Simulation summary

Within PET-OMat-S (machine-learned potential), Ag<sub>8</sub>Ta [I4/mmm] ((001)-plane biaxial strain: +1.6%, cell clamped out of plane) is found to have an E(ε) − E(0) of 5.342 meV/atom and an average in-plane stress (tensile positive) of 2.866 GPa.
TaCu6Al5 [Cmmm] (+1.6% biaxial strain in the (001) plane) was studied in DFT (PBEsol), where its cell volume per atom equals 13.4 Å³/atom.
B1 YS was studied in r2SCAN meta-GGA, where its cell volume per atom equals 21.1 Å³/atom. Experimentally, it has a volume of 20.65 Å³/atom (diffraction).
Cr2NiAu [P4/mmm] was studied in rev-vdW-DF2, where its calculated bandgap energy equals 0.00 eV.
Within r2SCAN meta-GGA, ReAgF6 [R-3] is found to have an E<sub>f</sub> of -2.02 eV atom⁻¹.
Sc<sub>2</sub>SSe<sub>2</sub> [Immm] was studied in r2SCAN0, where its calculated smallest valence-to-conduction band gap at the same k-point equals 2.842 eV.
Within DFT (PBEsol), Ag3CuSe2 [R32] (-1.5% biaxial strain in the (11-20) plane) is found to have an electronic density of states near the Fermi level (within about 0.2 eV) of 0.053 states/eV per atom, an E(ε) − E(0) of 2.871 meV/atom and an average in-plane stress (tensile positive) of -1.512 GPa.
Within r2SCAN meta-GGA, Cu<sub>4</sub>PbCaO<sub>6</sub> [Pmm2] is found to have a calculated density of 6.288 g/cm3, an average distance from each atom to its closest neighbor of 1.954 angstrom, a lattice constant a of 4.016 angstrom, a cell length b of 10.63 angstrom, a lattice parameter c of 3.693 angstrom and an average Pb-site bond length (8 nearest neighbors) of 2.716 angstrom.
Within r2SCAN meta-GGA, Zn<sub>2</sub>LaGeC [Cmcm] is found to have a power reflection coefficient at 589 nm of 43.93 %, a n at 589 nm of 3.074, an extinction coefficient κ (λ = 589 nm) of 2.309, a n at 193 nm of 1.278 and an extinction coefficient κ (λ = 193 nm) of 2.062.
Within DFT-LDA, PbSi5Ge6 [P3m1] (remark: doubtful: it includes the strain energy of another functional's geometry) is found to have an E<sub>f</sub> of 0.12 eV atom⁻¹.
BNH2 [P43212] (at 1.5 GPa) was studied in non-SCC DFTB+LJ (tight binding) (remark: doubtful), where its electron effective mass equals 7.66 m₀.
Zn2TiO4 [I4/mmm] was studied in HSE06 hybrid DFT, where its cell volume per atom equals 11.0 Å³/atom. When Zn2TiO4 (P4322) is measured, the volume is 10.81 Å³/atom (diffraction).
CsCl-type RuTi (uniaxial strain ε = +1.5% along [111]) was studied in DFT-LDA, where its cell volume per atom equals 13.9 Å³/atom. Experimentally, unstrained RuTi (Pm-3m) has a volume of 14.47 Å³/atom (diffraction).
V<sub>3</sub>B<sub>4</sub> [Immm] (uniaxial strain ε = -1.5% along [001]) was studied in r2SCAN+rVV10, where its electronic density of states near the Fermi level (within about 0.2 eV) equals 0.383 states/eV per atom.
Within DFT (PBEsol), LuRbO<sub>2</sub> [R-3m] (at the lattice parameters of RbScO<sub>2</sub>) (remark: without LO-TO splitting) is found to have a top zone-centre optical mode of 544 cm-1.
ordered Hf<sub>0.75</sub>Zr<sub>0.25</sub>Cu [P4/mmm] was studied in DFT-LDA (remark: doubtful), where its net spin moment equals 0.00 μB per atom.